Computed values

## Au4In2Mg (space group I4/mmm)
PET-MAD-S 1.6 (machine-learned potential) results
remark: without LO-TO splitting
highest-frequency Γ mode without LO–TO splitting: 211 cm-1

## Sn7Si2C3 (space group P3m1)
PET-OMAD-S (machine-learned potential) results
remark: without LO-TO splitting
highest-frequency Γ mode without LO–TO splitting: 647 cm-1

## TaRh (space group Pm-3m)
DFT-LDA results
remark: without LO-TO splitting
highest-frequency Γ mode without LO–TO splitting: 98 cm-1

## CoCu4Ti7 (space group Cmm2)
MACE-MPA-0 (machine-learned potential) results
remark: without LO-TO splitting
highest-frequency Γ mode without LO–TO splitting: 279 cm-1

## BaO3Ti (space group P3m1)
GGA-PBEsol results
remark: without LO-TO splitting
highest-frequency Γ mode without LO–TO splitting: 751 cm-1
measured: BaO3Ti (P4mm): highest zone-centre phonon 519 cm⁻¹ (polycrystal, Raman)

## CrTiV2 (space group Fm-3m)
HISS results
remark: without LO-TO splitting
highest-frequency Γ mode without LO–TO splitting: 262 cm-1

## AgGe2Hf (space group P4/nmm)
GGA-PBEsol results
remark: without LO-TO splitting
highest-frequency Γ mode without LO–TO splitting: 213 cm-1

## Au2S2SeSn (space group Cmc21)
PET-OMAD-S+D3(BJ) (machine-learned potential) results
remark: without LO-TO splitting
highest-frequency Γ mode without LO–TO splitting: 381 cm-1

## As3GaIn3Sb (space group Cm)
PET-MAD-S 1.6+D3(BJ) (machine-learned potential) results
remark: without LO-TO splitting
highest-frequency Γ mode without LO–TO splitting: 230 cm-1

## As3In7P4 (space group R3m), R3m-ordered, unlike-pair fraction 29%
SevenNet-l3i5 (machine-learned potential) results
remark: without LO-TO splitting
highest-frequency Γ mode without LO–TO splitting: 330 cm-1

## Zr3Ru (space group Pm-3n)
PET-MAD-S 1.6 (machine-learned potential) results
remark: without LO-TO splitting
highest-frequency Γ mode without LO–TO splitting: 226 cm-1

## Lu3O3Sb (space group C2/m)
GGA-PBEsol results
remark: without LO-TO splitting
highest-frequency Γ mode without LO–TO splitting: 559 cm-1